Computed values

C8H8Fe2N8O4S2 [P-1] was studied in r2SCAN+D3(BJ), where its a-axis length equals 6.246 angstrom, its density equals 1.949 g/cm3 and its average distance from each atom to its closest neighbor equals 1.218 angstrom.

Within DFT-HSE06, Cd6S2Se3Te [Cm] (-0.8% biaxial strain in the (001) plane) is found to have an a-axis length of 15.89 angstrom, a b lattice parameter of 4.300 angstrom, a c lattice constant of 10.40 angstrom, a density of 5.342 g/cm3, an average distance from each atom to its closest neighbor of 2.607 angstrom and a shortest Se–neighbor distance in the first coordination shell of 2.625 angstrom.

C6H14AgN4O12 [P-1] (+2% biaxial strain in the (001) plane) was studied in r2SCAN+D3(BJ), where its a-axis length equals 5.335 angstrom, its b lattice parameter equals 6.886 angstrom, its c lattice constant equals 10.13 angstrom, its density equals 2.138 g/cm3, its average distance from each atom to its closest neighbor equals 1.118 angstrom and its shortest Ag–neighbor distance in the first coordination shell equals 2.153 angstrom.

Within DFT-r2SCAN, Al2GaP2As [I4mm] is found to have an a-axis length of 3.631 angstrom, a c lattice constant of 15.48 angstrom, a density of 4.241 g/cm3 and an average distance from each atom to its closest neighbor of 2.534 angstrom.

Measurements on UPb (tetragonal, related to α-ThSi2, I41/amd) find a density of 13.27 g/cm³ (X-ray density, X-ray powder diffraction). Within DFT-PBEsol, UPb [P4/mmm] is found to have an a-axis length of 3.192 angstrom, a c lattice constant of 4.937 angstrom, a density of 14.69 g/cm3 and an average distance from each atom to its closest neighbor of 3.192 angstrom.

Measurements on unstrained Sn2TiO4 (P42/mbc) find a = 8.492, c = 5.923 Å (X-ray diffraction). Within DFT-r2SCAN, Sn2TiO4 [P42/mbc] (+3% biaxial strain in the (001) plane) is found to have an a-axis length of 8.797 angstrom, a c lattice constant of 5.874 angstrom, a density of 5.104 g/cm3, an average distance from each atom to its closest neighbor of 2.023 angstrom, a shortest O–neighbor distance in the first coordination shell of 1.981 angstrom and a distance from oxygen to the furthest atom in its first coordination sphere of 2.256 angstrom.

In experiments on CdSiO3 (P21/c), a = 6.946, b = 7.256, c = 15.07 Å (on the paper's own axes). In experiments on unstrained CdSiO3 (P21/c), the density is 4.928 g/cm³. Within DFT-PBEsol, monoclinic CdSiO3 (-2% uniaxial strain along [010]) is found to have an a-axis length of 7.023 angstrom, a b lattice parameter of 7.136 angstrom, a c lattice constant of 15.18 angstrom, a density of 4.959 g/cm3, an average distance from each atom to its closest neighbor of 1.743 angstrom and a shortest O–neighbor distance in the first coordination shell of 1.602 angstrom.

Experiment gives C20H17ClN2O4 (P1) a = 5.711, b = 9.011, c = 9.451 Å (single crystal, 296 K, single-crystal X-ray diffraction, on the paper's own axes). Within rVV10, C20H17ClN2O4 [P1] (at 3 GPa) is found to have an a-axis length of 5.121 angstrom, a b lattice parameter of 8.830 angstrom, a c lattice constant of 9.023 angstrom, a density of 1.709 g/cm3, an average distance from each atom to its closest neighbor of 1.169 angstrom and a shortest O–neighbor distance in the first coordination shell of 1.466 angstrom.

Within DFT-PBEsol, Hg3ZnSTe3 [R3m] is found to have an a-axis length of 4.418 angstrom, a c lattice constant of 43.38 angstrom, a density of 7.349 g/cm3 and an average distance from each atom to its closest neighbor of 2.648 angstrom.

PtPdAgIn [Pmmm] was studied in DFT-r2SCAN, where its a-axis length equals 3.828 angstrom, its b lattice parameter equals 4.151 angstrom, its c lattice constant equals 4.200 angstrom, its density equals 13.04 g/cm3 and its average distance from each atom to its closest neighbor equals 2.823 angstrom.

BaCaSr2Zn2Bi4 [Cm] was studied in DFT-r2SCAN, where its a-axis length equals 17.77 angstrom, its b lattice parameter equals 4.775 angstrom, its c lattice constant equals 8.047 angstrom, its density equals 6.431 g/cm3, its average distance from each atom to its closest neighbor equals 3.044 angstrom and its ∠(a, c) of the conventional cell equals 93.59 °.

Within r2SCAN+rVV10, VSnPtS6 [P3m1] is found to have an a-axis length of 3.520 angstrom, a c lattice constant of 16.69 angstrom, a density of 5.164 g/cm3 and an average distance from each atom to its closest neighbor of 2.445 angstrom.

Within DFT-r2SCAN, InBi [P4/mmm] (at 4 GPa) is found to have an a-axis length of 3.332 angstrom, a c lattice constant of 4.977 angstrom, a density of 9.732 g/cm3, an average distance from each atom to its closest neighbor of 3.332 angstrom, a shortest Bi–neighbor distance in the first coordination shell of 3.332 angstrom and a distance from bismuth to the furthest atom in its first coordination sphere of 3.427 angstrom.

Within DFT-r2SCAN, PtNi4Al5 [P4/m] (-1% biaxial strain in the (001) plane) is found to have an a-axis length of 6.437 angstrom, a c lattice constant of 2.948 angstrom, a density of 7.677 g/cm3, an average distance from each atom to its closest neighbor of 2.485 angstrom, a shortest Al–neighbor distance in the first coordination shell of 2.468 angstrom and a distance from aluminum to the furthest atom in its first coordination sphere of 3.024 angstrom.

Within DFT-r2SCAN, Au7Cu2In2 [Immm] (+1.5% biaxial strain in the (001) plane) is found to have an a-axis length of 3.817 angstrom, a b lattice parameter of 8.243 angstrom, a c lattice constant of 12.65 angstrom, a density of 14.48 g/cm3, an average distance from each atom to its closest neighbor of 2.769 angstrom and a shortest In–neighbor distance in the first coordination shell of 2.812 angstrom.

In experiments on BN (F-43m), a = 3.615 Å (cubic (fcc)) and the density is 3.48 g/cm³ (cubic, zincblende, theoretical density). BN [F-43m] was studied in DFT-r2SCAN, where its a-axis length equals 3.613 angstrom, its density equals 3.494 g/cm3 and its average distance from each atom to its closest neighbor equals 1.565 angstrom.

Within DFT-PBEsol, W5Co [Cmmm] is found to have an a-axis length of 4.351 angstrom, a b lattice parameter of 13.01 angstrom, a c lattice constant of 3.162 angstrom, a density of 18.14 g/cm3, an average distance from each atom to its closest neighbor of 2.654 angstrom and a shortest Co–neighbor distance in the first coordination shell of 2.657 angstrom.

Within DFT-r2SCAN, Hg4Zn2S3Te3 [P3m1] is found to have an a-axis length of 4.315 angstrom, a c lattice constant of 21.11 angstrom, a density of 6.889 g/cm3, an average distance from each atom to its closest neighbor of 2.521 angstrom, a shortest S–neighbor distance in the first coordination shell of 2.311 angstrom and a distance from sulfur to the furthest atom in its first coordination sphere of 2.631 angstrom.

Cd5OTe4 [I-4m2] (at 0.5 GPa) was studied in DFT-r2SCAN, where its a-axis length equals 4.478 angstrom, its c lattice constant equals 29.78 angstrom, its density equals 6.055 g/cm3, its average distance from each atom to its closest neighbor equals 2.663 angstrom, its shortest Te–neighbor distance in the first coordination shell equals 2.807 angstrom and its distance from tellurium to the furthest atom in its first coordination sphere equals 2.831 angstrom.

Mg2CdZnO4 [P3m1] was studied in DFT-r2SCAN, where its a-axis length equals 3.325 angstrom, its c lattice constant equals 10.75 angstrom, its density equals 4.685 g/cm3, its average distance from each atom to its closest neighbor equals 1.990 angstrom, its shortest Zn–neighbor distance in the first coordination shell equals 1.965 angstrom and its distance from zinc to the furthest atom in its first coordination sphere equals 2.003 angstrom.

Within DFT-r2SCAN, MgRuIn [Amm2] (-1.2% biaxial strain in the (001) plane) is found to have an a-axis length of 4.362 angstrom, a b lattice parameter of 3.320 angstrom, a c lattice constant of 13.89 angstrom, a density of 7.932 g/cm3, an average distance from each atom to its closest neighbor of 2.761 angstrom and a shortest In–neighbor distance in the first coordination shell of 2.753 angstrom.

Experiment gives C12H8O4S4 (C2221) a = 3.999, b = 29.96, c = 10.493 Å (293 K, diffraction, on the paper's own axes). C12H8O4S4 [C2221] (-1.2% biaxial strain in the (001) plane) was studied in r2SCAN+D3(BJ), where its a-axis length equals 3.889 angstrom, its b lattice parameter equals 29.41 angstrom, its c lattice constant equals 10.32 angstrom, its density equals 1.938 g/cm3, its average distance from each atom to its closest neighbor equals 1.261 angstrom and its shortest O–neighbor distance in the first coordination shell equals 0.974 angstrom.

LuIrAl [P-62m] (-3.6% biaxial strain in the (0001) plane) was studied in DFT-r2SCAN, where its a-axis length equals 6.677 angstrom, its c lattice constant equals 4.195 angstrom, its density equals 12.12 g/cm3, its average distance from each atom to its closest neighbor equals 2.664 angstrom, its shortest Ir–neighbor distance in the first coordination shell equals 2.606 angstrom and its distance from iridium to the furthest atom in its first coordination sphere equals 2.904 angstrom.

Ca2MgAu4Ga3 [P-4m2] was studied in DFT-r2SCAN, where its a-axis length equals 4.367 angstrom, its c lattice constant equals 10.87 angstrom, its density equals 8.826 g/cm3 and its average distance from each atom to its closest neighbor equals 2.713 angstrom.

When TiO2 (C2/m) is measured, a = 12.179, b = 3.741, c = 6.525 Å (powder, diffraction, on the paper's own axes) and the density is 3.73 g/cm³ (TiO2(B), monoclinic). TiO2(B) was studied in DFT-HSE06, where its a-axis length equals 12.16 angstrom, its b lattice parameter equals 3.724 angstrom, its c lattice constant equals 6.537 angstrom, its density equals 3.746 g/cm3, its average distance from each atom to its closest neighbor equals 1.844 angstrom and its ∠(a, c) of the conventional cell equals 107.0 °.

Within DFT-r2SCAN, Hf3TaC2N2 [R-3m] is found to have an a-axis length of 3.206 angstrom, a c lattice constant of 31.36 angstrom, a density of 13.71 g/cm3 and an average distance from each atom to its closest neighbor of 2.250 angstrom.

In4SiS4 [Cc] (+2% uniaxial strain along [010]) was studied in DFT-PBEsol, where its a-axis length equals 13.64 angstrom, its b lattice parameter equals 11.06 angstrom, its c lattice constant equals 6.509 angstrom, its density equals 4.634 g/cm3, its average distance from each atom to its closest neighbor equals 2.440 angstrom and its shortest In–neighbor distance in the first coordination shell equals 2.737 angstrom.

Experimentally, ZnWO4 (sanmartinite (wolframite type), P2/c) has a density of 7.872 g/cm³ (298 K, X-ray density, X-ray diffraction). Within r2SCAN+rVV10, ZnWO4 [C2/c] is found to have an a-axis length of 6.456 angstrom, a b lattice parameter of 12.32 angstrom, a c lattice constant of 4.776 angstrom, a density of 7.348 g/cm3, an average distance from each atom to its closest neighbor of 1.851 angstrom and a ∠(a, c) of the conventional cell of 131.8 °.

Within DFT-r2SCAN, LaRhPdSbAs [P4/nmm] (-4.5% biaxial strain in the (001) plane) is found to have an a-axis length of 4.318 angstrom, a c lattice constant of 10.68 angstrom, a density of 9.087 g/cm3, an average distance from each atom to its closest neighbor of 2.693 angstrom, a shortest As–neighbor distance in the first coordination shell of 2.448 angstrom and a distance from arsenic to the furthest atom in its first coordination sphere of 2.448 angstrom.

Mg2Y6N [Fm-3m] was studied in DFT-r2SCAN, where its a-axis length equals 9.891 angstrom, its density equals 4.091 g/cm3, its average distance from each atom to its closest neighbor equals 2.643 angstrom, its shortest Y–neighbor distance in the first coordination shell equals 2.399 angstrom and its distance from yttrium to the furthest atom in its first coordination sphere equals 2.399 angstrom.

In the lab, unstrained BaAlGeH (P3m1) shows a = 4.345 Å (powder diffraction). Within DFT-PBEsol, BaAlGeH [P3m1] (+0.5% uniaxial strain along [0001]) is found to have an a-axis length of 4.325 angstrom, a c lattice constant of 5.115 angstrom, a density of 4.769 g/cm3, an average distance from each atom to its closest neighbor of 2.148 angstrom, a shortest Ge–neighbor distance in the first coordination shell of 2.535 angstrom and a distance from germanium to the furthest atom in its first coordination sphere of 2.535 angstrom.

Within DFT-HSE06, Sr2AlNbO6 [P4/mmm] is found to have an a-axis length of 3.919 angstrom, a c lattice constant of 7.790 angstrom, a density of 5.428 g/cm3, an average distance from each atom to its closest neighbor of 2.080 angstrom, a shortest Nb–neighbor distance in the first coordination shell of 1.942 angstrom and a distance from niobium to the furthest atom in its first coordination sphere of 1.960 angstrom.